Computed values

PtSSe (Cm), P3m1 order by GFN1-xTB (tight binding) (remark: doubtful: it relaxed to a cell whose proportions differ from the given one's by over 8%) → density of electronic states g(E) within roughly 0.4 eV on either side of the Fermi level 0.108 states/eV per atom
Zr2W2Se7Te (P3m1) by GGA-PBE → density of electronic states g(E) within roughly 0.4 eV on either side of the Fermi level 0.306 states/eV per atom
NiCo3Si4 (P2_1), (100)-plane biaxial strain: +1.5% by GGA-PBE (remark: doubtful: the average over energy may be far from the value at the Fermi level itself, and can even change the other way) → density of electronic states g(E) within roughly 0.4 eV on either side of the Fermi level 0.380 states/eV per atom
NbHf3O8 (Pm-3m), at 1.5 gigapascals by GGA-PBEsol (remark: doubtful: the average over energy may be far from the value at the Fermi level itself, and can even change the other way) → density of electronic states g(E) within roughly 0.4 eV on either side of the Fermi level 0.326 states/eV per atom
ThAl2C (R-3m) by GGA-PBEsol (remark: doubtful: it relaxed to a cell whose proportions differ from the given one's by over 8%) → density of electronic states g(E) within roughly 0.4 eV on either side of the Fermi level 0.514 states/eV per atom
MoNbTaSi6 (P2) by GGA-PBE → density of electronic states g(E) within roughly 0.4 eV on either side of the Fermi level 0.321 states/eV per atom
Al3Nb3C5 (P6_3/mmc), cell parameters taken from Hf3Al3C5 by r²SCAN → density of electronic states g(E) within roughly 0.4 eV on either side of the Fermi level 0.317 states/eV per atom
LuLaIr6B4 (P6/mmm), +3% uniaxial strain along [0001] by GGA-PBE → density of electronic states g(E) within roughly 0.4 eV on either side of the Fermi level 0.368 states/eV per atom, uniaxial tensile stress (negative in compression) 7.996 GPa
Sn4VS9Se (P3m1), (0001) plane strained biaxially by +2.4%, remaining dimensions unchanged by GGA-PBEsol → density of electronic states g(E) within roughly 0.4 eV on either side of the Fermi level 0.221 states/eV per atom, spin polarization around the Fermi energy 75.15 %, largest on-site spin moment 1.310 Bohr magnetons
BiTi8O7 (Cmmm) by GGA-PBE → density of electronic states g(E) within roughly 0.4 eV on either side of the Fermi level 0.555 states/eV per atom, spin polarization around the Fermi energy 10.15 %, largest on-site spin moment 0.187 Bohr magnetons
ReTeMoO9 (Amm2), cell parameters taken from CrTeMoO9 by r²SCAN (remark: doubtful) → density of electronic states g(E) within roughly 0.4 eV on either side of the Fermi level 0.191 states/eV per atom
Sb5GaN4As2 (P31m), cell parameters taken from In5GaN4As2 by GGA-PBE → density of electronic states g(E) within roughly 0.4 eV on either side of the Fermi level 0.482 states/eV per atom
CoIr3 (Cmmm), (001)-plane biaxial strain: +2.25% by GGA-PBEsol → density of electronic states g(E) within roughly 0.4 eV on either side of the Fermi level 1.248 states/eV per atom, largest on-site spin moment 1.495 Bohr magnetons, energy relative to the unstrained structure 27.99 meV atom⁻¹, average in-plane stress (σxx + σyy)/2 (tensile > 0) 14.35 GPa
rock-salt InN by GGA-PBEsol (remark: doubtful) → density of electronic states g(E) within roughly 0.4 eV on either side of the Fermi level 0.041 states/eV per atom
TiNb4VN6 (Pmm2), at 4 GPa by LAK → density of electronic states g(E) within roughly 0.4 eV on either side of the Fermi level 0.491 states/eV per atom
AuMn (C2/m), (100)-plane biaxial strain: -1.5% by GGA-PBEsol → density of electronic states g(E) within roughly 0.4 eV on either side of the Fermi level 0.782 states/eV per atom, largest on-site spin moment 3.429 Bohr magnetons; vs measured: unstrained AuMn (phase not stated): ordered moment = 4.6 μB (for Mn, neutron diffraction)
Sn6Mn6Hf (P6/mmm), (0001) plane strained biaxially by +1.5%, remaining dimensions unchanged by GGA-PBE → density of electronic states g(E) within roughly 0.4 eV on either side of the Fermi level 0.587 states/eV per atom, spin polarization around the Fermi energy -4.75 %, largest on-site spin moment 2.403 Bohr magnetons, energy relative to the unstrained structure 6.511 meV atom⁻¹, average in-plane stress (σxx + σyy)/2 (tensile > 0) 4.041 GPa; vs measured: unstrained Sn6Mn6Hf (P6/mmm): ordered moment = 2.18 μB (for Mn, at 2 K, by neutron diffraction)
WTaSe4 (P-3m1) by DFT-LDA → density of electronic states g(E) within roughly 0.4 eV on either side of the Fermi level 0.361 states/eV per atom
V2TaSi3C6 (P3m1) by GGA-PBEsol → density of electronic states g(E) within roughly 0.4 eV on either side of the Fermi level 0.328 states/eV per atom
AlCo6Ir2Ta3 (Cm), at 3 gigapascals by vdW-DF-C09 → density of electronic states g(E) within roughly 0.4 eV on either side of the Fermi level 1.107 states/eV per atom
Ti7SiC8 (P3m1) by WC → density of electronic states g(E) within roughly 0.4 eV on either side of the Fermi level 0.503 states/eV per atom
Ti2TaC2Si (P3m1) by GGA-PBEsol → density of electronic states g(E) within roughly 0.4 eV on either side of the Fermi level 0.328 states/eV per atom
Zn5CuO6 (P3m1) by GGA-PBE (remark: doubtful) → density of electronic states g(E) within roughly 0.4 eV on either side of the Fermi level 0.244 states/eV per atom, spin polarization around the Fermi energy -34.37 %, largest on-site spin moment 0.333 Bohr magnetons
Nb4Ta3ZrN8 (P3m1), (0001)-plane biaxial strain: -1% by GGA-PBE → density of electronic states g(E) within roughly 0.4 eV on either side of the Fermi level 0.230 states/eV per atom, energy relative to the unstrained structure 5.053 meV atom⁻¹, average in-plane stress (σxx + σyy)/2 (tensile > 0) -7.290 GPa